Calculated properties

Q: What does vdW-DF-cx give for L12 TaIr<sub>3</sub>?
A: The elastic modulus C<sub>44</sub> is 282.0 GPa, the ν<sub>VRH</sub> is 0.239, the longitudinal wave speed c<sub>L</sub> in a polycrystal is 5.577 km s⁻¹, the transverse sound velocity v<sub>t</sub> of the polycrystalline aggregate is 3.266 km s⁻¹ and the elastic-constant Debye temperature T<sub>D</sub> is 439.6 K.

Task: estimate the PBEsol result for a 2D slab of Bi<sub>2</sub>S<sub>3</sub>.
Answer: CBM effective mass 0.14 m_e

Q: What does r2SCAN give for Pb<sub>3</sub>CdTe<sub>4</sub> (space group Imma, no. 74) (-2.4% biaxial strain in the (100) plane)?
A: The calculated minimum direct band gap is 0.926 eV.

Task: estimate the PBEsol+D3(BJ) result for 4H-SiC (+1% uniaxial strain along [0001], other dimensions held).
Answer: calculated minimum direct band gap 3.418 eV
Measurements on unstrained SiC (cubic, F-43m) find a smallest direct gap of 6.0 eV (300 K).

Q: What does PBE give for MgCdTe<sub>2</sub> (space group P-4m2, no. 115) (-0.8% uniaxial strain along [001])?
A: The lattice constant a is 4.665 angstrom, the cell parameter along the c axis is 6.480 angstrom, the density is 4.614 g cm⁻³, the mean nearest-neighbour distance is 2.828 angstrom, the shortest Te nearest-neighbour distance is 2.816 angstrom and the longest Te–neighbour distance in the first coordination sphere is 2.865 angstrom.

Task: estimate the PBE+D3 result for SnSi5C6 (space group P3m1) (-2.4% biaxial strain in the (0001) plane).
Answer: directionally averaged hole effective mass (harmonic mean) 0.608 m_e

Q: What does MS2 give for CsCl (space group Pm-3m, no. 221) (-4.5% biaxial strain in the (110) plane)?
A: The lowest zone-center optical phonon frequency (negative if imaginary) is 81.27 cm^-1.

Q: What does PBEsol give for B<sub>12</sub>GeC<sub>2</sub> (space group Cm, no. 8) (+2.4% uniaxial strain along [001])?
A: The E<sub>strained</sub> − E<sub>unstrained</sub> is 6.387 meV atom⁻¹ and the uniaxial stress σ (positive in tension) is 10.96 GPa.

Q: What does PBE+U give for Gd4GeSb7 (space group P1)?
A: The magnetic moment is 0.00 μB per atom.

Task: estimate the PBE0@PBE result for In<sub>2</sub>Ga<sub>3</sub>AlP<sub>6</sub> (space group Cm, no. 8) (+3% uniaxial strain along [010]).
Answer: calculated minimum direct band gap 2.442 eV

Q: What does AM05 give for CuInSn<sub>2</sub>O<sub>6</sub> (space group Pmm2, no. 25) (+2.4% uniaxial strain along [001])?
A: The magnetic moment is 0.03 μB per atom.

Q: What does PBE give for SrSnCrNbO<sub>6</sub> (space group F-43m, no. 216) (remark: not the ground state)?
A: The atomic volume is 12.5 A^3/atom.

Q: What does PBEsol give for BaHfS<sub>3</sub> (space group P4mm, no. 99)?
A: The E<sub>f</sub> is -1.88 eV atom⁻¹.

Task: estimate the PET-OMAD-S (machine-learned potential) result for Zn<sub>2</sub>AsH (space group P4/mmm, no. 123) (remark: without LO-TO splitting).
Answer: top zone-centre optical mode 645 cm^-1

Q: What does PBE0 give for SiSn (space group Pmma) (-2.4% biaxial strain in the (001) plane)?
A: The calculated E<sub>gap</sub> is 0.00 eV.

Task: estimate the HSE06@PBE result for W<sub>2</sub>S<sub>3</sub>Te (space group Pmc2<sub>1</sub>, no. 26).
Answer: calculated E<sub>gap</sub> 1.18 eV

Task: estimate the PBEsol result for NaCl-type BaS (+2% uniaxial strain along [001]).
Answer: density 4.347 g cm⁻³, mean nearest-neighbour distance 3.162 angstrom, shortest S nearest-neighbour distance 3.162 angstrom, longest S–neighbour distance in the first coordination sphere 3.235 angstrom and mean ε<sub>trans</sub> -0.279 %
In experiments on unstrained BaS (Fm-3m), the density is 4.25 g/cm³.

Q: What does PBEsol give for HfSiC<sub>2</sub> (space group P6<sub>3</sub>mc, no. 186)?
A: The E<sub>f</sub> is -0.06 eV atom⁻¹.

Task: estimate the r2SCAN result for MnFe<sub>2</sub> (space group P-3m1, no. 164) (-4.5% biaxial strain in the (0001) plane, other dimensions held) (remark: without LO-TO splitting).
Answer: top zone-centre optical mode 325 cm^-1

Q: What does PBEsol give for Ag<sub>2</sub>LiScCl<sub>6</sub> (space group Fm-3m, no. 225) (at 6 GPa)?
A: The CBM effective mass is 0.31 m_e.

Task: estimate the RPBE result for double perovskite Ba<sub>2</sub>YNbO<sub>6</sub>.
Answer: calculated minimum direct band gap 3.087 eV
In the lab, it shows a band gap of 3.8 eV (powder, diffuse reflectance).

Q: What does PBE0@PBE give for CuPt-ordered Ga<sub>2</sub>PAs?
A: The calculated minimum direct band gap is 2.475 eV.
Experimentally, GaP0.5As0.5 (alloy, F-43m) has a smallest direct gap of 2.04 eV (polycrystal, 1e+17 carriers per cm³, 300 K, electroreflectance).

Q: What does MACE-MPA-0 (machine-learned potential) give for NbCu (space group P6<sub>3</sub>/mmc, no. 194) (remark: without LO-TO splitting)?
A: The top zone-centre optical mode is 298 cm^-1.

Task: estimate the PBEsol result for HfC (space group P6<sub>3</sub>/mmc, no. 194).
Answer: density 10.83 g cm⁻³, mean nearest-neighbour distance 2.209 angstrom, lattice constant a 3.826 angstrom, cell parameter along the c axis 4.607 angstrom and average Hf-site bond length (4 nearest neighbors) 2.233 angstrom
As measured, HfC (NaCl type, Fm-3m) has a density of 12.52 g/cm³ (X-ray).